DFT results

Formula  Symmetry  System  Theory  Remark  Result  experiment
Ba3La  Pm-3m  -  r²SCAN  -  calculated energy gap 0.0 eV  -
Ba2CaSnTe4  P2/m  -  PET-OMat-S (machine-learned potential)  -  incompressibility 32 GPa  -
GaAl3N4  C2/m  -1% biaxial strain in the (001) plane  GGA-PBEsol  -  calculated energy gap 3.1 eV  Al0.75Ga0.25N (alloy, wurtzite, P63mc): band gap 5.25 eV (film, 300 K, deep-UV photoluminescence)
CsCl-type RbH  -  -  AFQMC  -  volume per atom 22 Å3/atom  RbH (Fm-3m): volume 27.35 Å³/atom (298 K, diffraction)
SnGe2STe2  P3m1  -  PET-OMAD-S (machine-learned potential)  without LO-TO splitting  highest optical phonon frequency at Γ 200 1/cm  -
ordered AlP0.2As0.2Sb0.6  R3m  -  r²SCAN  -  calculated energy gap 0.8 eV  -
Ti  P6/mmm  -  vdW-DF-cx  -  density of states N(E) averaged over approximately EF ± 0.4 eV 1.143 states/eV per atom  -
Ni2PtAg3Bi6  R-3  -1% biaxial strain in the (0001) plane  PET-OMAD-S (machine-learned potential)  -  lowest zone-center optical phonon frequency (negative if imaginary) 46.00 1/cm  -
CsRbLi2ZrSe4  P2  -  PET-OMAD-S+D3(BJ) (machine-learned potential)  -  Hill shear modulus 14.66 GPa; E_VRH 36.08 GPa; Voigt-Reuss-Hill Poisson ratio ν_VRH 0.231; polycrystalline longitudinal elastic wave velocity vl 3.129 km/s; polycrystalline shear wave velocity 1.851 km/s; Debye temperature from elastic constants 202.1 K  -
L12 TaAl3  -  -  OFR2  -  density of states N(E) averaged over approximately EF ± 0.2 eV 0.515 states/eV per atom; Fermi-surface average of vF 6.107 10⁵ m/s  -
Sr5BaO6  C2/m  -  GGA-PBEsol  doubtful: two programs disagree under PBEsol  κl,avg (300 K) 4.176 W m-1 K-1; average lattice thermal conductivity of the isotopically pure crystal at 300 K 4.182 W m-1 K-1  -
SrGeSSe  P4/mmm  -  MS2  -  electron band mass 0.18 m0  -
Li2Zn  Cmcm  -  OFR2  -  volume per atom 15 Å3/atom  -
LaNiBi  F-43m  -  DFT-LDA  -  volume per atom 24 Å3/atom  -
ordered Cd0.375Hg0.25Zn0.375S  P3m1  -3% biaxial strain in the (0001) plane  HSE  -  calculated lowest direct bandgap 1.488 eV; E_strain 14.35 meV atom⁻¹; average in-plane stress (σxx + σyy)/2 (tensile > 0) -3.341 GPa  -
BaAuGa3  I4mm  -  PET-OMat-S (machine-learned potential)  -  incompressibility 50 GPa  -
HfPdCu  P4/nmm  -  optB86b-vdW  -  calculated energy gap 0.0 eV  -
RbK2TlBr4  P2/m  +3.6% biaxial strain in the (001) plane, other dimensions held  r²SCAN  -  E_strain 9.726 meV atom⁻¹; average in-plane stress (σxx + σyy)/2 (tensile > 0) 1.061 GPa  -
Ti2TaAl  Fm-3m  -  MS-B86bl  -  density of states N(E) averaged over approximately EF ± 0.2 eV 1.007 states/eV per atom; Fermi-surface average of vF 3.201 10⁵ m/s  -
Zr2TiS2Se4  P-3m1  -  HSE12s  -  calculated lowest direct bandgap 0.637 eV  -
LiZnSn  F-43m  -  GGA-PBEsol  -  density of states N(E) averaged over approximately EF ± 0.2 eV 0.365 states/eV per atom; Fermi-surface average of vF 11.45 10⁵ m/s; Hill shear modulus 10.73 GPa; E_VRH 29.75 GPa; single-crystal elastic constant C11 54.47 GPa; single-crystal elastic constant C12 37.92 GPa  -
GaAl5As5Sb  P3m1  -  DFT-LDA  -  volume per atom 23 Å3/atom  -
Cs2RbCdF6  C2/m  -  HSE  -  lowest zone-center optical phonon frequency (negative if imaginary) 28.11 1/cm  -
Mo2PtAg  Pmm2  -  DFT-LDA  -  density of states N(E) averaged over approximately EF ± 0.2 eV 0.578 states/eV per atom; Fermi-surface average of vF 3.860 10⁵ m/s  -
Be2Hg2STe3  Pmm2  -  r²SCAN  -  reciprocal of the direction-averaged inverse hole effective mass 0.183 m0  -
AlN  -  +2% uniaxial strain along [0001]  r²SCAN  -  E_strain 4.424 meV atom⁻¹; longitudinal stress in uniaxial tension (+) or compression (−) 7.153 GPa  -
AgSbF6  R-3  -  GGA-PBEsol  doubtful  reciprocal of the direction-averaged inverse hole effective mass 4.310 m0  -
NbSi  Cmcm  -  HSE  -  calculated energy gap 0.0 eV  -
In2NP  P3m1  -0.75% biaxial strain in the (0001) plane  LAK  -  volume per atom 21 Å3/atom  -
Na4HF3  Pm-3m  -  r²SCAN  without LO-TO splitting  highest optical phonon frequency at Γ 832 1/cm  -
Nb2IrRh  P4/mmm  -  SevenNet-0 (machine-learned potential)  -  E_form -0.4 eV per atom  -
Mn2GeS4  I-42m  -  DFT-LDA  -  electron band mass 0.98 m0  -